Calculated properties

## Ag1 Sc1 Se2 (I-42d, #122)
r2SCAN results
remark: doubtful
hole effective mass mh* harmonically averaged over directions: 1.425 m_0

## CsRbK2I4 (P2/m)
PBEsol results
lowest Γ-point phonon frequency excluding acoustic modes (imaginary reported as negative): 24.01 cm^-1
average high-frequency dielectric constant: 2.923
n∞ (orientational average): 1.710

## C2 N2 Ti7 Zr1 (Imm2, #44)
LDA results
remark: doubtful: it includes the strain energy of another functional's geometry
E_form: -1.12 eV/atom

## Al3 As1 P1 Sb1 (C222, #21)
r2SCAN results
lattice constant a: 5.774 angstrom
unit-cell edge length b: 17.32 angstrom
c-axis length: 5.775 angstrom
ρ: 3.550 g/cc
average nearest-neighbor distance ⟨dNN⟩: 2.458 angstrom
minimum first-shell distance around Sb: 2.611 angstrom

## In1 S1 Se1 (P21/c, #14)
revTPSS results
remark: doubtful: it includes the strain energy of another functional's geometry
E_form: -0.39 eV/atom

## N6 Pb3 W2 (I4/mmm, #139)
r2SCAN results
DOS near EF (about ±0.4 eV): 0.085 states/eV per atom
elastic stiffness coefficient c11: 140.7 GPa
elastic stiffness coefficient c12: 155.3 GPa
elastic stiffness coefficient c13: 43.50 GPa
elastic stiffness coefficient c33: 110.8 GPa
elastic stiffness coefficient c44: -2.32 GPa

## Ag3 At1 Cl2 (Imm2, #44)
r2SCAN results
volume per atom: 29.8 Å3/atom

## Mo1 N1 Zr1 (P4/nmm, #129)
HSE06 results
volume per atom: 13.3 Å3/atom

## As1 Au1 (Cmcm, #63), at the lattice parameters of AuSb
r2SCAN results
average nearest-neighbor distance ⟨dNN⟩: 2.619 angstrom
average nearest-neighbor distance at the 5-coordinate As site: 2.759 angstrom

## Nb3 S5 Se1 (R3, #146)
GFN1-xTB (tight binding) results
remark: doubtful: it relaxed to a cell whose proportions differ from the given one's by over 8%; without LO-TO splitting
ω_max(Γ): 350 cm^-1

## Zr2Fe (I4/mcm)
PBEsol results
volume per atom: 18.0 Å3/atom
observed: volume 19.01 Å³/atom (diffraction)

## Al1 N2 Sc1 (C2/m, #12)
M05-2X results
computed Eg^dir: 6.208 eV

## Pd4InGaAl4 (C2/m), -3% uniaxial strain along [001]
PBEsol results
DOS near EF (about ±0.2 eV): 0.253 states/eV per atom
strain energy: 7.185 meV atom⁻¹
uniaxial tensile stress (negative in compression): -4.717 GPa

## Ag2GaBSeS3 (P1)
LDA results
volume per atom: 18.5 Å3/atom

## Au8 Ta1 W1 (Cmmm, #65)
PET-OMAD-S (machine-learned potential) results
volume per atom: 16.7 Å3/atom

## In3BP4 (Pmm2), on the lattice of Ga3BP4
PBEsol+D3(BJ) results
computed E_gap: 0.00 eV